Simulation summary

Compound; Symmetry; System; lab value; Functional; Remark; Result
sylvanite AgAuTe4; -; -; volume = 27.76 Å³/atom (diffraction); MS2; -; volume 27 Å³ per atom
Ba8Sn4S15; Pca21, no. 29; -; -; r²SCAN+D4; -; energy of formation -1.7 eV per atom
Bi2CdS4; C2/m, no. 12; -; -; rev-vdW-DF2; -; volume 25 Å³ per atom
vanadium(III) oxychloride (VOCl); Pmmn, no. 59; -; ordered moment = 1.48 μB (orthorhombic, for V, 4 K); optB88-vdW; -; spin moment of V 1.47 μB
neighborite (sodium magnesium fluoride); -; -; volume = 11.28 Å³/atom (diffraction); PBE+D3; -; volume 11 Å³ per atom
RbAuI3; C2/m; on the r2SCAN+rVV10 structure; band gap = 1.11 eV (distorted double perovskite, monoclinic, powder absorption spectroscopy); HISS; -; calculated band gap 1.0 eV
spinel zinc chromite; -; -; formation enthalpy = -1539 kJ/mol (third-law analysis of published high-temperature equilibria); revPBE; -; energy of formation -1.7 eV per atom
perovskite potassium copper fluoride; I4/mcm, no. 140; -; -; HSE06; the highest polar mode's; TO phonon at Γ 488 cm⁻¹
Ba2YGaTe5; Cmc21; on the r2SCAN+rVV10 structure; band gap = 1.08 eV (powder, diffuse reflectance); an optimally tuned hybrid with spin-orbit coupling; -; calculated band gap 1.3 eV
Fe4O5; Cmcm, no. 63; -; -; PBE0; -; calculated band gap 0.0 eV
perovskite potassium magnesium fluoride; Pm-3m, no. 221; -; -; PBE; the highest of several; LO phonon at Γ 519 cm⁻¹
BIBO (bismuth triborate); -; -; band gap = 4.55 eV (single crystal); r²SCANh; -; calculated band gap 5.2 eV
CaZn2P2; P-3m1; -; -; BEEF-vdW; -; energy of formation -0.7 eV per atom
C15 GdFe2; Fd-3m; -; -; LAK; -; volume 18 Å³ per atom
PtTe; R-3m, no. 166; -; -; vdW-DF3-opt2; -; "longitudinal speed of sound 3.01 km/s; transverse speed of sound 1.55 km/s; Debye temperature 177 K"
delta-niobium nitride; -; -; C44 = 117 GPa (295 K, neutron scattering); BEEF-vdW; -; "elastic constant C33 655 GPa; elastic constant C44 68.9 GPa; elastic constant C66 68.9 GPa"